Compound & Space group & System & Theory & Remark & Result & lab value \\
\hline
tetragonal Mg1 Ni1 Sc2 & No. 123 & neutral V$_{\mathrm{Sc}}$, 32-atom simulation cell & HISS & - & D(E) averaged from about 0.4 eV below to about 0.4 eV above E$_{F}$ 0.484 states/eV per atom & - \\
trigonal Pb2 S2 Sn1 Te1 & No. 164 & - & HSE06 hybrid DFT & - & theoretical lowest direct band-gap energy E$_{dir}$ 0.585 eV & - \\
fluorite-type AuGa$_{2}$ & - & - & PET-MAD-S 1.6 (machine-learned potential) & - & formation energy -0.24 eV/atom & - \\
trigonal F6 In1 Na1 Ti1 & No. 149 & Cl$_{\mathrm{F}}$, 1/18 substitution & vdW-DF3-opt2 & doubtful: it includes the strain energy of another functional's geometry & substitution energy E$_{sub}$ 2.21 eV & - \\
montroydite (mercury(II) oxide) & - & - & r²SCAN+D3(BJ) & - & unit-cell parameter a 6.686 Å; b lattice parameter 5.494 Å; c-axis length 3.534 Å; density ρ 11.08 g/cm3; mean nearest-neighbor separation 2.057 Å; average distance between Hg and its 2 nearest neighbours 2.060 Å & a = 6.613, b = 5.521, c = 3.522 Å (diffraction, on the paper's own axes), density 11.14 g/cm³ (298 K) \\
CoGaGe & F-43m & (110) surface, 9.8 Å film & DFT-LDA & - & WF 4.75 eV & - \\
orthorhombic ordered Cd$_{0.8}$Zn$_{0.2}$S$_{0.8}$Se$_{0.2}$ & No. 44 & (100) face, film 8.1 angstroms in thickness & HSE06 hybrid DFT & - & mean nearest-neighbor separation 2.450 Å; z$_{max}$ − z$_{min}$ of the slab's atomic positions 6.931 Å; minimum distance between any two atoms 2.306 Å & - \\
monoclinic Cu1 La1 Pd1 Sn2 & No. 11 & (100) face, film 9.1 angstroms in thickness & DFT (PBEsol) & - & WF 4.16 eV & - \\
KSrRhH6 & F-43m & (110) surface, 5.4 Å film & HSE06 hybrid DFT & - & ionisation energy 5.63 eV & - \\
ZrNbTi6Si8 & P2/m & neutral Ti vacancy (site 4 of 4), 32-atom cell, from the pure elements & rev-vdW-DF2 & doubtful: it includes the strain energy of another functional's geometry & defect formation enthalpy ΔH$_{f}$ 1.91 eV & - \\
trigonal Se7 Ta1 Te1 W3 & No. 156 & neutral V$_{\mathrm{W}}$ (site 3 of 3), 48 atoms per supercell, pure elements as reference & rVV10 & - & defect formation enthalpy ΔH$_{f}$ 4.02 eV & - \\
isoferroplatinum (FePt$_{3}$) & - & Sc$_{\mathrm{Pt}}$, 8.33% Sc substitution & r2SCAN meta-GGA & not the ground state & D(E) averaged from about 0.4 eV below to about 0.4 eV above E$_{F}$ 0.665 states/eV per atom; spin polarization ratio near the Fermi energy -39.69 %; total spin moment m$_{s}$ of the cell 16.9 Bohr magnetons; highest spin magnetic moment among all atomic sites 3.486 Bohr magnetons & - \\